Benchmark for C6H4O4N2 (P21/c)

Formation energy. Measurements give -38.01 kJ/mol, or -0.02462 eV/atom (formation enthalpy, combustion calorimetry). Calculations give -0.101 eV/atom with r²SCAN+rVV10.

Volume. In the lab it is 10.42 Å³/atom (diffraction) and 10.37 Å³/atom (90 K, diffraction). Calculations give 10.13 Å³/atom with PET-OMAD-S+D3(BJ) (machine-learned potential), 9.987 Å³/atom with rVV10, 10.2 Å³/atom with r²SCAN+D4, 9.457 Å³/atom with DFT-LDA, 9.94 Å³/atom with r²SCAN+rVV10, 9.967 Å³/atom with r²SCAN+D3(BJ) and 10.38 Å³/atom with HSE06+D3.